{"formula": "monoclinic PtIrNi2Si4", "sg": "Pm, monoclinic", "xc": "PET-OMat-S (machine-learned potential)", "arithmetic mean of the Voigt and Reuss shear moduli [GPa]": 83.86, "E_Hill [GPa]": 217.5}
{"formula": "orthorhombic ordered Ge1.5Si1.5N4", "sg": "Imm2, orthorhombic", "case": "+2% (001) biaxial strain", "xc": "HSE06@PBE", "computed smallest direct gap [eV]": 3.169}
{"formula": "monoclinic ordered In0.25Ga0.75As0.75Sb0.25", "sg": "Cm, monoclinic", "case": "ε_[001] = +1.5%, uniaxial", "xc": "r2SCAN", "V/N [A^3/atom]": 25.9}
{"formula": "hexagonal SnHgSe2", "sg": "P-6m2, hexagonal", "xc": "rev-vdW-DF2", "ΔH_f [eV/atom]": -0.09}
{"formula": "cubic ordered Ge0.5Si0.5O2", "sg": "F-43m, cubic", "xc": "LDA", "CBM effective mass [mₑ]": 0.53}
{"formula": "2H-Ag", "experimental value": "volume 17.81 Å³/atom (diffraction)", "xc": "PBEsol", "V/N [A^3/atom]": 16.7}
{"formula": "tetragonal NbRh", "sg": "P4/mmm, tetragonal", "xc": "PBEsol", "in-plane ρ_0 × λ (⊥ c) [10⁻¹⁶ Ω m²]": 5.694, "c-axis resistivity–mean free path product [10⁻¹⁶ Ω m²]": 5.519}
{"formula": "Rb2KMn2F7", "sg": "I4/mmm", "xc": "PBE+U", "lattice constant a [Å]": 4.286, "c-axis lattice parameter [Å]": 22.55}
{"formula": "cubic CsTlCl3", "sg": "Fm-3m, cubic", "case": "ε_[111] = +1%, uniaxial", "xc": "PBE", "remark": "doubtful", "CBM effective mass [mₑ]": 0.31}
{"formula": "ZnTe", "sg": "F-43m", "experimental value": "static permittivity 10.4 (cubic, 300 K)", "xc": "PBE", "remark": "doubtful", "static ε_r": 12.1}
{"formula": "cubic Lu3PbS4", "sg": "Pm-3m, cubic", "xc": "r2SCAN", "Poisson's ratio from the Hill-averaged bulk and shear moduli": 0.295, "polycrystalline longitudinal sound velocity [km/s]": 4.158, "transverse acoustic velocity v_T in polycrystalline form [km/s]": 2.241, "Debye temperature from elastic wave velocities [K]": 269.5}
{"formula": "rhombohedral RuCoNi2Si8", "sg": "R3m, rhombohedral", "case": "at a pressure of 8 GPa", "xc": "PET-MAD-S 1.6 (machine-learned potential)", "V/N [A^3/atom]": 12.7}
{"formula": "epsilon-Cu3Sn", "sg": "Pmmn", "experimental value": "volume 14.05 Å³/atom (diffraction)", "xc": "PBEsol", "V/N [A^3/atom]": 13.9}
{"formula": "trigonal ordered MoSe0.5Te1.5", "sg": "P-3m1, trigonal", "case": "P-3m1 chemical order, 20% hetero-pairs", "xc": "rev-vdW-DF2", "lattice constant a [Å]": 3.486, "c-axis lattice parameter [Å]": 27.70, "theoretical density [g/cm3]": 7.445, "⟨d_NN⟩ [Å]": 2.677}
{"formula": "cubic GeS", "sg": "Fm-3m, cubic", "case": "at a pressure of 2 GPa", "experimental value": "GeS (Pnma) at ambient pressure: volume 20.48 Å³/atom (diffraction)", "xc": "LDA", "V/N [A^3/atom]": 18.0}
{"formula": "orthorhombic HfTa2Si6", "sg": "C222, orthorhombic", "xc": "PET-OMAD-S (machine-learned potential)", "V/N [A^3/atom]": 14.8}
{"formula": "tetragonal SrFeO2", "sg": "P4/mmm, tetragonal", "case": "+2.4% (001) biaxial strain", "experimental value": "unstrained SrFeO2 (P4/mmm): a = 3.991, c = 3.475 Å (diffraction)", "xc": "PBEsol", "lattice constant a [Å]": 3.930, "c-axis lattice parameter [Å]": 3.408, "theoretical density [g/cm3]": 5.536, "⟨d_NN⟩ [Å]": 2.124, "shortest bond length from O to its first coordination sphere [Å]": 1.965, "longest O bond length in the first coordination shell [Å]": 1.965}
{"formula": "Mg2SSe", "sg": "P-4m2", "xc": "PBE", "computed smallest direct gap [eV]": 2.864}
{"formula": "tetragonal FeCo2Ni", "sg": "P4/mmm, tetragonal", "case": "+0.5% (100) biaxial strain", "xc": "PBE", "net magnetization [Bohr magnetons per atom]": 1.60}
{"formula": "trigonal ScGe2InTe5", "sg": "P3m1, trigonal", "xc": "optB86b-vdW", "remark": "doubtful", "DOS near E_F (about ±0.2 eV) [states/eV per atom]": 0.142}
{"formula": "monoclinic Ge2SiN4", "sg": "Cc, monoclinic", "xc": "PBEsol", "remark": "doubtful", "hole effective mass m_h* harmonically averaged over directions [mₑ]": 1.285}
{"formula": "orthorhombic Mg3FeB8", "sg": "Cmmm, orthorhombic", "case": "+1% (001) biaxial strain", "xc": "PBE", "V/N [A^3/atom]": 9.1}
{"formula": "cubic perovskite BaTiO3", "case": "-0.75% (110) biaxial strain", "xc": "PBE", "elastic strain energy [meV atom⁻¹]": 1.658, "mean in-plane normal stress in the tension-positive convention [GPa]": -2.793}
{"formula": "BAlN2", "sg": "P3m1", "xc": "PBEsol", "computed smallest direct gap [eV]": 5.005}